DFT results

We ran PBEsol on Cs4BiPO5 [Cm] and found that its transverse sound velocity v_t of the polycrystalline aggregate is 1.329 km s⁻¹ and its Θ_D (elastic) is 150.6 K.
We ran CHGNet 0.3.0 (machine-learned potential) on Ni3Zn [I4/mmm] and found that its G_Hill is 36.75 GPa, its E_VRH is 101.9 GPa, its second-order elastic constant C11 is 174.0 GPa, its second-order elastic constant C12 is 136.0 GPa, its second-order elastic constant C13 is 139.7 GPa and its second-order elastic constant C33 is 167.7 GPa.
We ran HISS on NiPd4RuSi3 [#38] and found that its V/N is 13 A^3/atom.
When CoLaGe [#129] (-1.5% biaxial strain in the (001) plane) is calculated with rVV10 (remark: doubtful), the E_strain is 3.878 meV per atom.
When TiHf2S4Se2 [#8] (+1% biaxial strain in the (001) plane, other dimensions held) is calculated with rev-vdW-DF2, the E_strain is 1.919 meV per atom and the avg. in-plane stress (+ = tension) is 1.541 GPa.
When AgCo7Ta4 [#166] (-3% uniaxial strain along [1-100], other dimensions held) is calculated with MACE-MPA-0 (machine-learned potential), the E_strain is 13.73 meV per atom and the uniaxial stress σ (positive in tension) is -11.39 GPa.
When Sn2AuPd [#164] (at 2 GPa) is calculated with r²SCAN, the lattice constant a is 4.159 angstrom, the c lattice constant is 5.600 angstrom, the crystal density is 10.70 g/cc, the ⟨d_NN⟩ is 2.754 angstrom and the average nearest-neighbor distance at the 6-coordinate Sn site is 2.780 angstrom.
We ran HSE06 on In4Cu5Pt [#156] (on the lattice of PtCu5Al4) and found that its density of states N(E) averaged over approximately E_F ± 0.2 eV is 0.246 states/eV per atom.
We ran HSEsol on PbSr2B3P3O15 [#5] (+2% uniaxial strain along [100]) and found that its theoretical energy band gap is 6.5 eV.
When Ge3Si4C3 [R3m] is calculated with rMS-RPBEl, the density of states N(E) averaged over approximately E_F ± 0.2 eV is 0.131 states/eV per atom.
When AgCu [#51] (on the lattice of AgAu) is calculated with rSCAN (remark: doubtful), the average electron speed at the Fermi level is 10.58 10⁵ m/s.
We ran r²SCAN on Al3PtTi2 [#65] (+4.5% shear strain between [100] and [010]) and found that its ⟨d_NN⟩ is 2.685 angstrom, its min. Pt–1NN distance is 2.666 angstrom and its maximum distance from Pt to its first-shell neighbors is 2.830 angstrom.
We ran r²SCAN on GaAl6P4As3 [#160] and found that its direction-averaged hole mass m_h (harmonic mean) is 0.318 m0.
When Mo3WSe12 [Cm] is calculated with r2SCAN+rVV10, the 50th-percentile optical transition energy is 2.234 eV.
We ran r²SCAN on Ga2Ti [#65] (+2.4% uniaxial strain along [010]) and found that its lattice constant a is 3.836 angstrom, its lattice parameter b is 12.43 angstrom, its c lattice constant is 3.932 angstrom, its crystal density is 6.634 g/cc, its ⟨d_NN⟩ is 2.670 angstrom and its min. Ti–1NN distance is 2.686 angstrom.
When hexagonal WC [P-6m2] is calculated with PET-MAD-S 1.6 (machine-learned potential), the bulk modulus B is 340 GPa. In experiments on WC (P-6m2), the bulk modulus is 397 GPa (powder, synchrotron XRD in a diamond anvil cell).
We ran rMS-RPBEl on FeCo [#12] (remark: doubtful) and found that its net magnetization is 2.0 μB/atom. Measurements on FeCo (CuZn type, Pm-3m) find a saturation moment per atom of 2.35 μB (0 K, ordered state).
We ran r²SCAN on PbSrBa2Te4 [#10] (on the lattice of Ba2SrCaTe4) and found that its theoretical E_g (direct) is 2.265 eV.
We ran r²SCAN on Zr4RhCu [Cmmm] and found that its E_f is -0.4 eV/atom.
We ran SOGGA on AgNi6Au [P4/mmm] and found that its net magnetization is 0.4 μB/atom.
When Zr8NiRuGa2 [P422] is calculated with HSE06, the density of states N(E) averaged over approximately E_F ± 0.4 eV is 0.954 states/eV per atom.
We ran rev-vdW-DF2 on TiWS2Se2 [#187] (-1.2% biaxial strain in the (0001) plane) and found that its E_strain is 3.999 meV per atom and its avg. in-plane stress (+ = tension) is -2.658 GPa.
We ran SevenNet-0+D3(BJ) (machine-learned potential) on Li2SnO3 (lithium stannate) [#36] and found that its G_Hill is 27.58 GPa, its E_VRH is 72.48 GPa, its Poisson's ratio (Hill) is 0.314, its v_L (polycrystal) is 4.942 km s⁻¹, its transverse sound velocity v_t of the polycrystalline aggregate is 2.573 km s⁻¹ and its Θ_D (elastic) is 374.4 K.
When IrCo2AgAl4 [R-3m] (on the lattice of IrCo2NiAl4) is calculated with HISS, the theoretical energy band gap is 0.0 eV.
When Ni3Fe2Co [Cm] is calculated with MEAM (force field), the lowest zone-center optical phonon frequency (negative if imaginary) is 162.4 cm⁻¹.
We ran r²SCAN on LiAlO2 (lithium aluminate) [#194] (at 4 GPa) and found that its direction-averaged hole mass m_h (harmonic mean) is 1.257 m0.
We ran HSE06+D3 on LaFCl2 [#160] (at 8 GPa) and found that its lattice constant a is 4.097 angstrom, its c lattice constant is 16.46 angstrom, its crystal density is 4.763 g/cc, its ⟨d_NN⟩ is 2.631 angstrom, its min. La–1NN distance is 2.366 angstrom and its maximum distance from La to its first-shell neighbors is 2.366 angstrom.
We ran r²SCAN on Cd4PbSe5 [#160] and found that its crystal density is 5.673 g/cc, its ⟨d_NN⟩ is 2.684 angstrom, its lattice constant a is 4.363 angstrom, its c lattice constant is 56.03 angstrom and its first-shell ⟨d⟩ at the Se site is 2.701 angstrom.
We ran HSE06 on Ag6CaSi2 [#123] and found that its V/N is 19 A^3/atom.
We ran PET-MAD-S 1.6 (machine-learned potential) on InGa3BBi5 [#160] and found that its E_f is 0.2 eV/atom.
When Ni8Pt3Fe [#10] (-3% biaxial strain in the (100) plane) is calculated with PBEsol, the net magnetization is 0.7 μB/atom.
We ran r2SCAN+D3(BJ) on Hf3Se2Te4 [#164] and found that its lowest zone-center optical phonon frequency (negative if imaginary) is 17.40 cm⁻¹.